Compound	Symmetry	System	measured	Method	Result
AgCs₃Te	P6₃/m, no. 176	-1.5% uniaxial strain along [0001], other dimensions held	-	SevenNet-0 (machine-learned potential)	E_strained − E_unstrained 1.000 meV per atom; σ (uniaxial, tension positive) -0.429 GPa
Ca3Ru2Au	P4/mmm	-	-	HSE06	calculated E_gap 0.0 eV
PdIrHfSc	F4̄3m, no. 216	-	-	MACE-MPA-0 (machine-learned potential)	K0 156 GPa
GaAgZr₄	I422, no. 97	-	-	PBEsol	average DOS within approximately ±0.4 eV of the Fermi level 1.114 states/eV per atom; highest Γ-point phonon frequency of the simulation cell 264.1 cm⁻¹
AlAgSe₂	I4̄2d, no. 122	on the lattice of AgAlS2	unstrained AlAgSe2 (I-42d): band gap = 2.55 eV	TASK	calculated E_gap 3.1 eV
SbAuNiSn	P3m1, no. 156	-	-	SCAN	calculated E_gap 0.0 eV
Ba₄AsBr₅	Immm, no. 71	-	-	r²SCAN	formation enthalpy -2.3 eV per atom
ZnLi₂Cl₄	P4̄2m, no. 111	-	-	PBEsol	formation enthalpy -1.6 eV per atom
Au₂LaSrP₂	P3̄m1, no. 164	-	-	WC	average DOS within approximately ±0.2 eV of the Fermi level 0.370 states/eV per atom
Zr3B4	Immm	on the lattice of Ti3B4	-	PBEsol	bulk resistivity at room temperature 11 μΩ·cm
GaTiLaGe₂	I4̄m2, no. 119	-	-	r²SCAN	volume per atom 20 Å3/atom
beta-AlAgO₂	-	+1.2% shear strain between [001] and [010]	-	HSE06	calculated minimum direct band gap 2.647 eV